Calculations on GaMn2Ti [#225] with DFT (r2SCAN) (remark: doubtful) yield a heat of formation of -0.29 eV per atom.
Calculations on AlSc4YN6 [#164] with vdW-DF-C09 (remark: doubtful: it includes the strain energy of another functional's geometry) yield a heat of formation of -2.20 eV per atom.
With vdW-DF3-opt1, we obtain for Al3PtLa [#107] a mean atomic volume of 20.3 A^3/atom.
With DFT (PBEsol), we obtain for ZnIrCu2 [#123] a mean atomic volume of 12.5 A^3/atom.
With DFT (PBEsol), we obtain for Ba2Al3NiGe4 [C222] a heat of formation of -0.43 eV per atom.
With B1WC, we obtain for AuCNS [#160] a calculated minimum direct band gap of 2.708 eV.
With r²SCAN+D4, we obtain for Al2In3P5 [#119] a static dielectric constant of 11.1.
Calculations on In5As4Sb [I-4] with hybrid DFT (HSE06) yield a mean atomic volume of 29.7 A^3/atom.
Calculations on ScLu2Li3Se6 [#162] with WC yield a mean atomic volume of 21.1 A^3/atom.
Calculations on SnCs2Cl5Br [#107] with DFT (PBEsol) yield an electron band mass of 0.50 m_e.
With rev-vdW-DF2, we obtain for KTlBa2Br6 [R3] a mean atomic volume of 42.8 A^3/atom.
Calculations on Ga2Ta2ScHf [#74] with optB88-vdW (remark: doubtful: it includes the strain energy of another functional's geometry) yield an alloy formation enthalpy from the P4/nmm parent compounds ScTaGa and HfTaGa of 13.40 meV per atom.
With DFT (r2SCAN), we obtain for GaAu2Y2 [#65] (remark: without LO-TO splitting) a top zone-centre optical mode of 173 1/cm.
Calculations on GaInCu2Te4 [#121] with hybrid DFT (HSE06) yield a calculated E_g of 0.80 eV. Measurements on GaInCu2Te4 (alloy, I-42d) find a band gap of 1.27 eV (film, optical absorption).
With WC, we obtain for AlScCu2O4 [#166] (2:2 superlattice) a calculated E_g of 1.88 eV.
With BLYP, we obtain for PbLaSbO6 [#149] a heat of formation of -1.85 eV per atom.
Calculations on Hf3GeC [#63] with DFT (PBEsol) yield an elastic-constant Debye temperature T_D of 368.5 K.
Calculations on strontium hexafluoroplumbate [#225] (lattice parameters set to SrThF6 values) with DFT (r2SCAN) yield a lowest optical phonon frequency at Γ (imaginary shown as negative) of 77.24 1/cm, a mean high-frequency relative permittivity of 1.851, a zero-frequency electronic refractive index (directional average) of 1.361 and an optical birefringence (extraordinary minus ordinary) of 0.000.
Calculations on Ga3P2As [Pmn21] with DFT (r2SCAN) (remark: without LO-TO splitting) yield a top zone-centre optical mode of 386 1/cm.
With GW (G0W0@r²SCAN), we obtain for Al3GaN4 [#215] a calculated E_g of 5.05 eV. Measurements on Al0.75Ga0.25N (alloy, wurtzite, P63mc) find a band gap of 5.25 eV (film, 300 K, deep-UV photoluminescence).
Calculations on Nb2BC [#38] with WC yield a calculated E_g of 0.00 eV.
Calculations on RuNbGe [#187] with hybrid DFT (HSE06) yield a calculated E_g of 0.00 eV.
With DFT (r2SCAN), we obtain for SnGeSi4 [Cm] a lowest optical phonon frequency at Γ (imaginary shown as negative) of 88.25 1/cm, a mean κ_lat (T = 300 K) of 34.99 W/m-K and a Tr(κ_L)/3 at room temperature with zero isotopic mass variance of 38.67 W/m-K.
With DFT (PBEsol), we obtain for Mg4La2AlInO2 [I4/mmm] a heat of formation of -1.09 eV per atom.